{"formula": "MnP-type FeP", "sg": "Pnma", "xc": "r²SCAN", "cell volume per atom [Å^3/atom]": 11.3, "measured": "volume = 11.80 Å³/atom (diffraction)"}
{"formula": "CaNi2SiAs", "sg": "#107", "xc": "r²SCAN", "net spin moment [μ_B/atom]": 0.00}
{"formula": "LiTlHPO3", "sg": "#5", "xc": "G0W0 with spin-orbit coupling", "computed energy gap [eV]": 6.16}
{"formula": "BaNi2(AsO4)2", "sg": "R-3", "case": "(01-15) surface", "xc": "r²SCAN+U", "γ_surf [J m⁻²]": 0.81}
{"formula": "LiCuO", "sg": "#139", "case": "(001) facet", "xc": "r²SCAN", "γ_surf [J m⁻²]": 0.56}
{"formula": "Zn2Sn2As3P", "sg": "#5", "xc": "G0W0 from r²SCAN (with r²SCAN's spin-orbit coupling added)", "computed lowest direct energy gap at the G0W0 level including spin–orbit interaction [eV]": 0.81, "computed G0W0+SOC direct–fundamental gap difference [eV]": 0.00}
{"formula": "CaGeO3 wollastonite", "sg": "P-1", "xc": "r²SCAN", "crystallographic density D_x [g/cm^3]": 3.69, "energy relative to the most stable decomposition products [meV atom⁻¹]": 12, "cohesive energy E_c [eV per atom]": 5.42, "measured": "density = 3.75 g/cm³ (wollastonite type)"}
{"formula": "rock-salt lithium chloride", "sg": "#225", "xc": "HSE", "computed energy gap [eV]": 7.78, "measured": "band gap = 9.5 eV (rock-salt, approximate)"}
{"formula": "MgVF5", "sg": "#15", "xc": "HSE", "average altermagnetic splitting ⟨ΔE⟩ from HSE06 [eV]": 0.012}
{"formula": "Mg5Se4S", "sg": "R-3m", "xc": "r²SCAN+rVV10", "net spin moment [μ_B/atom]": 0.00}
{"formula": "Mg14AlBi", "sg": "#187", "xc": "r²SCAN", "formation energy per atom [eV per atom]": -0.01}
{"formula": "YRhGa", "sg": "Pnma", "xc": "GGA-PBEsol", "formation energy per atom [eV per atom]": -0.90}
{"formula": "Mn3Ga2Al", "sg": "#65", "case": "(010) facet", "xc": "r²SCAN", "vacuum work function [eV]": 4.44}
{"formula": "B31 rhodium silicide", "xc": "derived from VASP (r²SCAN) and from the RPA on formation and cohesion (on r²SCAN's orbitals)", "absolute difference between the RPA and DFT formation energies [eV per atom]": 0.072}
{"formula": "Sr(OH)2·H2O", "sg": "#26", "case": "(010) facet", "xc": "r²SCAN+rVV10", "γ_surf [J m⁻²]": 0.34}
{"formula": "Cs3Co2F9", "sg": "#15", "xc": "HSE", "net spin moment [μ_B/atom]": 0.00}
{"formula": "C6H6O8N4", "sg": "#14", "xc": "r²SCAN+rVV10", "formation energy per atom [eV per atom]": -0.35}
{"formula": "Sc3ZnGa2", "sg": "#164", "case": "(10-10) facet", "xc": "r²SCAN", "γ_surf [J m⁻²]": 1.44}
{"formula": "G-phase Hf6Co7Al16", "xc": "r²SCAN", "largest atomic magnetic moment [μB]": 0.75, "J_s [T]": 0.18, "absolute DOS spin polarization at E_F [%]": 40}
{"formula": "cementite-type tricobalt carbide", "xc": "r²SCAN", "cell volume per atom [Å^3/atom]": 9.0}
{"formula": "ordered Mg0.25Zn0.75Te", "sg": "#121", "xc": "r²SCAN+rVV10", "computed energy gap [eV]": 2.01, "measured": "Mg0.25Zn0.75Te (alloy, F-43m): band gap = 2.4 eV (UV-vis-NIR transmittance)"}
{"formula": "alpha-sulfur", "case": "no spin", "xc": "r²SCAN+rVV10", "crystallographic density D_x [g/cm^3]": 2.13, "cohesive energy E_c [eV per atom]": 3.05, "measured": "S (Fddd): cohesive energy = 2.86 eV per atom; S (rhombic, Fddd): density = 2.08 g/cm³"}
{"formula": "Rb2LiNbS4", "sg": "#70", "xc": "r²SCAN+rVV10", "K_0 [GPa]": 17}
{"formula": "Mg2SnN", "sg": "#194", "xc": "the RPA on formation and cohesion (on r²SCAN's orbitals)", "RPA cohesive energy [eV per atom]": 3.28}